Calculated properties

Task: estimate the SevenNet-l3i5 (machine-learned potential) result for Ge4Si3Sn (space group R3m).
Answer: cell volume per atom 23.6 Å^3/atom

Q: What does PBEsol give for NOTa (space group C2/m) ([010] axis strained uniaxially by -1%)?
A: The hole effective mass (harmonic mean over directions) is 1.044 mₑ, the strain-induced change in total energy is 1.343 meV atom⁻¹ and the stress along the uniaxial loading direction (positive for tension) is -3.003 GPa.

Q: What does PBEsol give for CdCu2 (space group I4/mmm)?
A: The ΔHf is 0.05 eV per atom.
Measurements on CdCu2 (MgZn2 type (C14), P63/mmc) find a formation enthalpy of -6.4 kJ/mol, or -0.022 eV/atom (298 K).

Task: estimate the PBEsol result for Ba2HfO6Zr (space group P4/mmm).
Answer: ε(0) 53.7

Task: estimate the PET-OMat-S (machine-learned potential) result for AlGaN2 (space group P3m1) (biaxially strained by +1% in the (0001) plane).
Answer: wavenumber of the lowest-lying optical phonon at the Brillouin zone centre (negative if imaginary) 185.2 cm⁻¹

Task: estimate the PET-OMat-S (machine-learned potential) result for 6H-SZn.
Answer: GH 34.49 GPa, modulus of elasticity (Hill average) 88.94 GPa, C11 119.1 GPa, C12 53.05 GPa, C13 38.56 GPa and C33 134.8 GPa
In experiments on SZn (F-43m), the Young's modulus is 87.6 GPa. In experiments on SZn (sphalerite, F-43m), the shear modulus is 32.3 GPa (isotropic polycrystal average).

Q: What does HSE06@PBE give for GeSi (space group Pmma)?
A: The theoretical band gap Eg is 0.90 eV.
Measurements on Si0.5Ge0.5 (alloy, amorphous) find an optical gap of 1.45 eV (film, hydrogenated a-Si,Ge:H, about 50 at.% Ge, glow discharge, Tauc plot).

Task: estimate the GLLB-SC result for Bi2GaInS6 (space group P-6m2) ([0001] axis strained uniaxially by +3%).
Answer: average electron effective mass 0.94 mₑ

Q: What does PBE give for InO7Si2Y (space group C2) (under uniaxial strain of -3% in the [001] direction, other dimensions fixed)?
A: The average electron effective mass is 0.48 mₑ.

Task: estimate the PBE result for CsNiCl3-type Br3CdCs ([11-20] axis strained uniaxially by +2%) (remark: without LO-TO splitting).
Answer: highest phonon wavenumber at q = 0 (without LO–TO splitting) 167 cm⁻¹

Task: estimate the rev-vdW-DF2 result for NiAg (space group R-3m) (remark: doubtful: it includes the strain energy of another functional's geometry).
Answer: ΔHf 0.27 eV per atom

Q: What does EAM (force field) give for CoFe4Pd5 (space group P4/mmm)?
A: The cell volume per atom is 13.3 Å^3/atom.

Q: What does PBEsol give for SiTiW (space group P-62m)?
A: The density of states within about 0.2 eV of the Fermi energy is 0.877 states/eV per atom.

Task: estimate the MACE-MPA-0 (machine-learned potential) result for Hf3N8Si3 (space group Pm).
Answer: wavenumber of the lowest-lying optical phonon at the Brillouin zone centre (negative if imaginary) 49.58 cm⁻¹

Task: estimate the PBEsol result for Cr2FN (space group R-3m) (remark: doubtful).
Answer: cell volume per atom 10.2 Å^3/atom

Task: estimate the PBEsol result for Sn4S3Se (space group Cmmm).
Answer: cell volume per atom 24.3 Å^3/atom